Fe2Mn (P-3m1, no. 164), aluminum on the manganese site, 11.1% Al-doped by PBEsol (remark: not the ground state) => DOS within ~0.4 eV of EF 1.329 states/eV per atom, spin polarization P close to the Fermi level -0.50 %, total magnetization of the cell 10.03 μB, maximum local spin moment 1.419 μB
SnGeSi (P-3m1, no. 164), boron on the silicon site, sublattice concentration 1/8 by PBEsol => substitution energy 1.25 eV
ordered InSb0.75P0.25 (P-43m, no. 215), neutral antisite indium on the antimony sublattice, pure-element reservoirs, 32-atom supercell by LDA (remark: doubtful: it includes the strain energy of another functional's geometry) => ΔEf 1.09 eV
Na5Ag3Se4 (P-43m, no. 215) by LDA => hole effective mass mh* harmonically averaged over directions 0.203 m0, Voigt–Reuss–Hill shear modulus 18.73 GPa, Young's modulus E in the Hill approximation 49.31 GPa, highest zone-center phonon frequency of the computed cell 237.2 cm^-1, mixing enthalpy with respect to Fm-3m Na2Se and Fm-3m Ag2Se -8.403 meV atom⁻¹, Poisson's ratio νH in the Hill approximation 0.317
TaNbC (P3m1, no. 156), neutral antisite tantalum on the niobium sublattice, pure-element reservoirs, 27-atom supercell by PET-OMAD-S (machine-learned potential) => ΔEf -0.16 eV
ScCuSTe (Pmm2), Zr substituting for Sc, 1 in 8 by r²SCAN => substitution energy 0.94 eV
(10-10)-oriented PtCdAl2 surface (P-3m1, no. 164), thickness t = 10.7 Å by PBEsol => surface energy per unit area 1.00 J/m^2
NaMnP (P4/nmm), (100) surface, 5.6 Å film by LDA (remark: doubtful: it includes the strain energy of another functional's geometry) => surface energy per unit area 1.38 J/m^2
(11-20)-oriented Ca2PI surface (R-3m, no. 166), thickness t = 17.2 Å by r²SCAN => average nearest-neighbour interatomic distance 2.930 Å, height difference between the highest and lowest nuclei in the film 15.17 Å, closest atom–atom distance 2.723 Å
Sb4SSe2Te3, sheet by PBEsol (remark: doubtful) => conduction band minimum below the vacuum level 4.22 eV
(010)-oriented orthorhombic platinum silicide surface (Pnma, no. 62), thickness t = 7.3 Å by WC => theoretical electronic band gap 0.00 eV; vs experiment: bulk PtSi (B31, Pnma): band gap 0 eV (a metal, no gap)
(11-20)-oriented ScInAl2N4 surface (P3m1, no. 156), thickness t = 5.0 Å by r²SCAN (remark: doubtful: it includes the strain energy of another functional's geometry) => surface energy per unit area 1.75 J/m^2
Y2Sc2InN5 (I4/mmm, no. 139), carbon on the nitrogen site (next to 1 In, 4 Sc and 1 Y), 20% C-doped by rSCAN (remark: doubtful: the moment doesn't fit the electron count, so bands are partly filled on this k-mesh) => theoretical energy separation between the highest filled and lowest empty states 0.000 eV
ordered K0.5Na0.5 (Pm-3m, no. 221) by r²SCAN => average volume per atom 54.9 Å³/atom
(11-20)-oriented scandium aluminate surface (R3c, no. 161), thickness t = 7.7 Å by PBE => VBM depth below vacuum 6.59 eV
1T-niobium disulphide, sheet, N = 2 layers by PBE+D3(BJ) => average nearest-neighbour interatomic distance 2.471 Å, height difference Δz between the highest and lowest atoms 8.862 Å, mean interlayer distance 5.752 Å
(110)-oriented AgCoAl surface (I4mm, no. 107), thickness t = 10.2 Å by PBE => theoretical electronic band gap 0.00 eV
HfPtS4 (P2/m, no. 10), sheet, 1L nanosheet by HSE06@PBE (remark: doubtful: the cell's symmetry or starting geometry may have kept it from a lower structure) => theoretical electronic band gap 1.63 eV
Hf3ZrSSe7 (Cm, no. 8) by HSE06@PBE => theoretical Eg^dir 1.051 eV
(110)-oriented FeNi2Zn surface (Pmmm, no. 47), thickness t = 4.1 Å by MACE-MPA-0 (machine-learned potential) => surface energy per unit area 1.49 J/m^2
FeNi3 (Fm-3m, no. 225) by PBEsol => average volume per atom 10.7 Å³/atom; vs experiment: FeNi3 (Pm-3m): volume 11.14 Å³/atom (diffraction)
galena (lead sulphide) (Fm-3m, no. 225), (001)-oriented surface, thickness t = 12.0 Å by PBEsol => VBM depth below vacuum 4.58 eV; vs experiment: PbS (Fm-3m): ionisation energy 5 eV (photoemission threshold)
Sc3MgC (Pm-3m, no. 221) by SCAN => DOS within ~0.4 eV of EF 0.834 states/eV per atom
MoReS2Se2 (Cm, no. 8), sheet, 1L nanosheet by PBE+D3(BJ) => average nearest-neighbour interatomic distance 2.432 Å, height difference Δz between the highest and lowest atoms 3.449 Å, lattice parameter a 3.153 Å, lattice constant b 5.583 Å
(11-20)-oriented RbO3Cl surface (R3m, no. 160), thickness t = 6.1 Å by HSE06@PBE => theoretical electronic band gap 6.72 eV
(001)-oriented alpha-tungsten disilicide surface, thickness t = 3.9 Å by PBE => WF 4.48 eV; vs experiment: WSi2 (I4/mmm): work function 4.7 eV (approximate mid-value of reported values)
Li2ZnSiGeO6 (P2) by MACE-MPA-0 (machine-learned potential) => average volume per atom 13.7 Å³/atom
ZrB2, (11-20) film, about 9 Å thick, with Nb for the outermost Zr by LDA => average nearest-neighbour interatomic distance 1.999 Å, height difference Δz between the highest and lowest atoms 7.715 Å, dNN between a substituted site and the rest of the film 2.432 Å
Hf6O (P-31c), P substituting for O, 1 in 6 by r²SCAN => DOS within ~0.4 eV of EF 0.524 states/eV per atom
(110)-oriented zinc-blende boron phosphide surface (F-43m, no. 216), thickness t = 6.4 Å by SCAN => conduction band minimum below the vacuum level 5.11 eV
HfSnSiGeO8 (Imm2, no. 44), bismuth on the tin site, sublattice concentration 1/4 by PBE => maximum local spin moment 0.208 μB
InGa2Al2As5 (R3m, no. 160) by PET-MAD-S 1.6 (machine-learned potential) => C44 32.19 GPa, Poisson's ratio νH in the Hill approximation 0.257, empirically estimated Vickers hardness 5.522 GPa, longitudinal wave speed cL in a polycrystal 4.862 km s⁻¹, polycrystalline transverse sound velocity 2.779 km s⁻¹, Debye temperature from elastic constants 318.9 K